Computed values

GeP2Se4 (I-4m2) | MACE-MPA-0 (machine-learned potential) | lowest zone-centre optic mode frequency (negative when imaginary): -236.7 cm^-1
CoAlCu₂ (P4mm) | PBEsol | E_f: -0.2 eV/atom
LaTi₂BiO₆ (Cm) | WC | electronic DOS in a window of about ±0.2 eV centered on the Fermi energy: 0.218 states/eV per atom
YScB₂O₆ (R3̄), +3% biaxial strain in the (0001) plane, other dimensions held | r2SCAN | electron effective mass m*: 1.80 m_e
ordered PbSe₀.₅Te₀.₅ (P3m1) | r2SCAN | V/N: 40 Å3/atom
Si3GeSn2 (P3m1) | HSE06 | calculated energy band gap: 0.3 eV
Sr4CuCoN4 (C2/m) | r2SCAN (remark: doubtful: the gap is so narrow that the bands may be crossed or inverted) | calculated Eg (direct): 0.209 eV
ordered Ba₀.₅Sr₀.₅HfO₃ (Fm3̄m) | MACE-MPA-0 (machine-learned potential) | shear modulus (VRH average): 98.65 GPa | modulus of elasticity (Hill average): 246.1 GPa | C11: 316.9 GPa | C12: 84.76 GPa | C44: 88.49 GPa | νH: 0.247
W3Zr2N5 (R-3m) | PBE | electronic DOS in a window of about ±0.2 eV centered on the Fermi energy: 0.467 states/eV per atom
Zn7Se2Te5 (R3m), -2.4% biaxial strain in the (0001) plane | PBE | V/N: 27 Å3/atom
Hf5NbC4 (P-3m1) | MACE-MPA-0 (machine-learned potential) | E_f: -0.7 eV/atom
WAs2 (C2/m) | AM05 | electronic DOS in a window of about ±0.2 eV centered on the Fermi energy: 0.372 states/eV per atom
TiSe (P6₃/mmc) | PBEsol | lowest zone-centre optic mode frequency (negative when imaginary): 174.6 cm^-1
Hf₃Zn (Pmm2), on the lattice of Ti3Zn | PBEsol | electronic DOS in a window of about ±0.2 eV centered on the Fermi energy: 0.712 states/eV per atom | mean Fermi velocity ⟨vF⟩: 3.006 10⁵ m/s
BaLaFe₂O₆ (Fm3̄m), -3% uniaxial strain along [111] | SevenNet-l3i5 (machine-learned potential) | total energy per atom referenced to zero strain: 7.062 meV/atom | σ (uniaxial, tension positive): -6.054 GPa
LiGaS₂ (P3m1) | HSE03 | calculated energy band gap: 1.5 eV; vs experiment: LiGaS2 (Pna21): optical gap = 4.02 eV (at 80 K, from a Tauc plot of absorption, on a single crystal)
PtTi₂ (Fm3̄m) | PBEsol | V/N: 18 Å3/atom
CoCr2O4 (F-43m), -0.75% biaxial strain in the (111) plane | PBE | maximum local spin moment: 2.818 μB | total energy per atom referenced to zero strain: 1.317 meV/atom | mean biaxial stress (tension positive): -2.409 GPa
B6Al2P7As (P3m1) | LDA (remark: doubtful: it includes the strain energy of another functional's geometry) | E_f: -0.2 eV/atom
PbSeO₃ (P2₁/m) | r²SCAN+rVV10 | shear modulus (VRH average): 22.20 GPa | modulus of elasticity (Hill average): 58.77 GPa | νH: 0.324 | aggregate compressional wave velocity VP: 3.453 km s⁻¹ | aggregate shear-wave velocity VS: 1.763 km s⁻¹
SnCdSeTe (R3m) | rVV10 | E_f: -0.4 eV/atom
Fe₅Co₂PtNi₂ (P4/mmm) | PBE | net spin moment: 1.9 μB per atom
tetragonal BaTiO3 (P4mm), +1.5% biaxial strain in the (100) plane | CHGNet 0.3.0+D3(BJ) (machine-learned potential) | total energy per atom referenced to zero strain: 3.723 meV/atom | mean biaxial stress (tension positive): 2.916 GPa
ZnSnN₂ (R3m), -2% biaxial strain in the (0001) plane | r2SCAN | a: 3.323 Å | length of lattice vector c: 16.63 Å | density: 6.641 g/cm3 | mean NN distance: 2.030 Å | min. Zn–1NN distance: 2.007 Å | maximum first-shell Zn–neighbour separation r_max: 2.103 Å
Ge3Si3N8 (C2), on the lattice of Zr3Si3N8 | PBE | electron effective mass m*: 0.22 m_e
W₂MoSi₆ (C222), +3% biaxial strain in the (001) plane | HSE06 | calculated Eg (direct): 0.723 eV
Ta2NbVO10 (Pm), -1.6% biaxial strain in the (001) plane | PBE | V/N: 14 Å3/atom
ordered Ga₀.₂₅Al₀.₇₅N (P4̄3m) | SevenNet-l3i5 (machine-learned potential) | lowest zone-centre optic mode frequency (negative when imaginary): 237.9 cm^-1
zinc-blende ZnSe (F4̄3m) | PBE0@PBE | calculated Eg (direct): 3.177 eV; vs experiment: band gap = 2.8 eV (0 K)
InSbO₄ (P4̄m2) | MACE-MPA-0 (machine-learned potential) | E_f: -1.5 eV/atom
Li2SrCdSb2 (Pmc21) | PBEsol (remark: without LO-TO splitting) | highest phonon wavenumber at q = 0 (without LO–TO splitting): 340 cm^-1
Sc₂BAl₃N₆ (Cm) | PBEsol (remark: doubtful) | orientationally averaged effective hole mass (harmonic average): 2.264 m_e